We ran r2SCAN+rVV10 on AsSe₂ [C2] and found that its formation enthalpy is -0.1 eV atom⁻¹. We ran r2SCAN+rVV10 on AgCu2SbTe4 [I-42m] and found that its formation enthalpy is 0.0 eV atom⁻¹. We ran r²SCAN on Mg3In2O6 [C2/m] and found that its formation enthalpy is -2.4 eV atom⁻¹. We ran r2SCAN+rVV10 on PbInTe₂ [R3̄m] and found that its formation enthalpy is -0.4 eV atom⁻¹. When Na₂SrIn₂O₅ [C2/m] is calculated with r²SCAN, the formation enthalpy is -2.1 eV atom⁻¹. In the lab, IrS2 (orthorhombic, Pnma) shows a formation enthalpy of -0.4598 eV/atom (298 K). When IrS2 [P-3m1] is calculated with r²SCAN, the formation enthalpy is -0.4 eV atom⁻¹. When Rb₇CuPu₈Cl₄₈ [P3] is calculated with r2SCAN+U, the formation enthalpy is -1.8 eV atom⁻¹. When Sc5HfSe8 [Immm] is calculated with r²SCAN, the formation enthalpy is -1.9 eV atom⁻¹. When NaZnSnPS [R3m] is calculated with r2SCAN+rVV10, the formation enthalpy is -0.6 eV atom⁻¹. When RbReF₆ [R3̄] is calculated with r²SCAN, the formation enthalpy is -2.6 eV atom⁻¹. When Sc₃₇Si₃₀S₇ [Amm2] is calculated with r²SCAN, the formation enthalpy is -1.1 eV atom⁻¹. Measurements on FeCu (alloy, Fm-3m) find a formation enthalpy of 25.99 kJ/mol (DSC heat of decomposition into Fe and Cu). When FeCu [P4/nmm] is calculated with r²SCAN, the formation enthalpy is 0.1 eV atom⁻¹. We ran r²SCAN on Na₂Si₆O₁₃ [P2₁/c] and found that its formation enthalpy is -2.9 eV atom⁻¹. We ran r²SCAN on ScTi9N9 [P-1] and found that its formation enthalpy is -1.9 eV atom⁻¹. When TiCu₂As₂ [P3̄m1] is calculated with r2SCAN+rVV10, the formation enthalpy is -0.4 eV atom⁻¹. When ZrNiPd₂ [P6₃/mmc] is calculated with r²SCAN, the formation enthalpy is -0.7 eV atom⁻¹.